Task: estimate the HSEsol result for KBiGe2O6 [I-42m].
Answer: computed smallest direct gap 2.638 eV

Q: What does r2SCAN give for Ti8C5 [R-3m] (+0.5% biaxial strain in the (0001) plane)?
A: The average volume per atom is 12.4 Å³/atom.

Task: estimate the PBEsol result for cubic perovskite AgTaO3.
Answer: average volume per atom 12.4 Å³/atom
In the lab, AgTaO3 (R3c) shows a volume of 12.10 Å³/atom (diffraction).

Q: What does PET-MAD-S 1.6 (machine-learned potential) give for NaBaF3 [Pm-3m]?
A: The average volume per atom is 14.8 Å³/atom.

Q: What does r2SCAN+rVV10 give for NiFe [R-3m]?
A: The net magnetization is 1.76 μB per atom.
When Fe0.5Ni0.5 (alloy, Fm-3m) is measured, the saturation moment per atom is 1.56 μB (single crystal, 300 K, disordered, volume magnetization).

Task: estimate the PBE result for WTiO4 [Cmmm] (ε_[100] = +1.5%, uniaxial).
Answer: computed band gap 0.00 eV

Task: estimate the PBEsol result for AlGa2N3 [Cmc21] (+3.6% uniaxial strain along [010]) (remark: without LO-TO splitting).
Answer: highest-frequency Γ mode without LO–TO splitting 685 cm-1

Q: What does PBE give for Nb2CO [P-6m2] (+3% shear strain between [11-20] and [1-100])?
A: The mean nearest-neighbour (NN) spacing is 2.240 Å, the shortest O nearest-neighbour distance is 2.288 Å and the distance from oxygen to the furthest atom in its first coordination sphere is 2.315 Å.

Task: estimate the PBEsol result for InAlO3 [Pm-3m] (remark: doubtful).
Answer: density of electronic states g(E) within roughly 0.2 eV on either side of the Fermi level 0.262 states/eV per atom

Q: What does PBE0@PBE give for YSeH [P-6m2] (biaxial ε_∥ = +1.5%, (0001) plane)?
A: The computed smallest direct gap is 3.440 eV.

Task: estimate the WC result for PbGe2SnTe5 [P3m1] (at 0.5 GPa) (remark: doubtful).
Answer: density of electronic states g(E) within roughly 0.2 eV on either side of the Fermi level 0.496 states/eV per atom

Task: estimate the PBE result for NaLaRu2O6 [Amm2] (+3% biaxial strain parallel to (001), zero out-of-plane strain).
Answer: net magnetization 0.14 μB per atom

Q: What does PBEsol give for Mg3SeTe2 [P-6m2]?
A: The average volume per atom is 24.3 Å³/atom.

Task: estimate the LDA result for Hg2HfSe4 [I-4].
Answer: ΔH_f -0.51 eV/atom

Task: estimate the LDA result for BiTeCl [P6_3mc] (remark: without LO-TO splitting).
Answer: highest-frequency Γ mode without LO–TO splitting 196 cm-1

Task: estimate the RPBE result for ordered Mg0.5Zn0.5F2 [Cmmm].
Answer: softest optical mode frequency at q = 0 (negative if unstable) 70.50 cm-1